Simulation summary

According to DFT-r2SCAN, the (001) facet of monoclinic Al3 Au2 Sr1 (C2/m) (terminated by a half-occupied layer of Sr, with Au beneath) has a work function φ of 3.1 eV.

According to DFT-r2SCAN, the (001) facet of tetragonal Sc4 Y1 Zn5 (P4/mmm) (Y-terminated, with Zn beneath) has a work function φ of 3.3 eV.

At the DFT-r2SCAN level, the (310) facet of tetragonal Nb5 Se4 (I4/m) (Se-terminated, with Nb, Se and Nb beneath) shows a work function φ of 3.9 eV.

According to DFT-r2SCAN, the (01-18) facet of rhombohedral Ag4 Mg2 Sc1 Y1 (R-3m) (Ag4 Mg2 Sc1 Y1-terminated, with Ag4 Mg2 Sc1 Y1 beneath) has a work function φ of 3.6 eV.

According to DFT-r2SCAN, the (100) facet of monoclinic Ba1 Ga2 Pt2 (P2_1/c) (Ga-terminated, with Pt and Ba beneath) has a work function φ of 4.2 eV.

At the DFT-r2SCAN level, the (010) surface of Fe3N (C2221) (ending in N over 2 Fe) shows a work function φ of 4.2 eV.

According to DFT-r2SCAN, the (110) surface of antiperovskite Yb3SnO (Pm-3m) (ending in half a plane of YbSnO over 2 Yb) has a work function φ of 3.5 eV.

According to DFT-r2SCAN, the (10-11) facet of rhombohedral Al8 Sc1 Y3 (R3m) (Y-terminated, with 3 Al and Sc beneath) has a work function φ of 3.5 eV.

At the DFT-r2SCAN level, the (211) facet of cubic Ir3 Si7 (Im-3m) (terminated by 2 Si, with Ir3Si3 beneath) shows a work function φ of 4.7 eV.

At the DFT-r2SCAN level, the (001) facet of orthorhombic Cu1 S1 Sc3 (Cmcm) (terminated by a half-occupied layer of Sc, with S beneath) shows a work function φ of 3.7 eV.

According to DFT-r2SCAN, the (111) facet of full-Heusler Ni2MnAl (Ni-terminated, with Al beneath) has a work function φ of 4.2 eV.

According to DFT-r2SCAN, the (110) facet of cubic Al3 N4 Ti1 (Pm-3m) (terminated by a half-occupied layer of Al2N2, with AlTiN2 beneath) has a work function φ of 3.0 eV.

At the DFT-r2SCAN level, the (110) facet of Cu3Au-type PtCu3 (terminated by a half-occupied layer of PtCu, with 2 Cu beneath) shows a work function φ of 4.7 eV.

At the DFT-r2SCAN level, the (101) surface of PrPd2Si2 (I4/mmm) (ending in Pd over Si) shows a work function φ of 4.9 eV.

At the DFT-r2SCAN level, the (001) facet of post-perovskite CaIrO3 (CaO-terminated, with O beneath) shows a work function φ of 3.2 eV.

According to DFT-r2SCAN, the (011) surface of SrPtAuAl5 (Imm2) (ending in half a plane of Sr over Al and Pt) has a work function φ of 2.9 eV.

At the DFT-r2SCAN level, the (001) surface of Ta3Co5B2 (P4/mbm) (ending in Ta3B2 over 5 Co) shows a work function φ of 4.0 eV.

According to DFT-r2SCAN, the (100) facet of tetragonal In5 Ir1 Y1 (P4/mmm) (terminated by 3 In, with YIrIn2 beneath) has a work function φ of 4.5 eV.

At the DFT-r2SCAN level, the (111) surface of InN (F-43m) (ending in N over In) shows a work function φ of 6.2 eV.

According to DFT-r2SCAN, the (100) facet of tetragonal Ga1 La2 Ni4 Sb3 (P-4m2) (LaNi2GaSb-terminated, with LaNi2Sb2 beneath) has a work function φ of 4.0 eV.

At the DFT-r2SCAN level, the (100) facet of cubic Zn1 Zr3 (Pm-3n) (Zr2Zn-terminated, with Zr beneath) shows a work function φ of 4.0 eV.

At the DFT-r2SCAN level, the (100) surface of IrTe2 (C2/m) (ending in Te over Ir) shows a work function φ of 5.0 eV. Measurements on IrTe2 (P-3m1) find a work function of 5.3 eV (single crystal, (001) face, 298 K, photoemission secondary-electron edge).

At the DFT-r2SCAN level, the (100) facet of tetragonal Co4 Mg1 Sc5 (P4/mmm) (terminated by Co (out of MgCo4), with 5 Sc beneath) shows a work function φ of 3.5 eV.

According to DFT-r2SCAN, the (11-21) facet of hexagonal La1 Pd1 Tl1 (P-62m) (terminated by a half-occupied layer of PdTl, with 2 Pd beneath) has a work function φ of 3.5 eV.

At the DFT-r2SCAN level, the (104) facet of tetragonal Ga1 In3 Rh4 (P4/mmm) (Ga1 In3 Rh4-terminated, with Ga1 In3 Rh4 beneath) shows a work function φ of 4.7 eV.

According to DFT-r2SCAN, the (20-1) facet of monoclinic Al2 Ca3 Cu4 (C2/m) (terminated by a half-occupied layer of Ca, with Ca and Cu beneath) has a work function φ of 2.7 eV.

According to DFT-r2SCAN, the (101) facet of tetragonal Mo7 Nb1 (P4/mmm) (terminated by 2 Mo, with 2 Mo and 2 Mo beneath) has a work function φ of 4.0 eV.

According to DFT-r2SCAN, the (100) facet of L10 MgIn (terminated by a half-occupied layer of In, with Mg beneath) has a work function φ of 3.9 eV.

At the DFT-r2SCAN level, the (100) facet of cubic Nb4 O12 Sr3 (Im-3) (terminated by 2 O, with Nb4O4 beneath) shows a work function φ of 2.5 eV.

According to DFT-r2SCAN, the (001) surface of Ti3VC3 (Cmcm) (ending in Ti3VC3 over Ti3VC3) has a work function φ of 4.0 eV.

At the DFT-r2SCAN level, the (111) facet of monoclinic Au2 P3 (C2/m) (P-terminated, with P and Au beneath) shows a work function φ of 5.4 eV.

At the DFT-r2SCAN level, the (011) surface of CrB4 (Immm) (ending in B over B) shows a work function φ of 5.5 eV.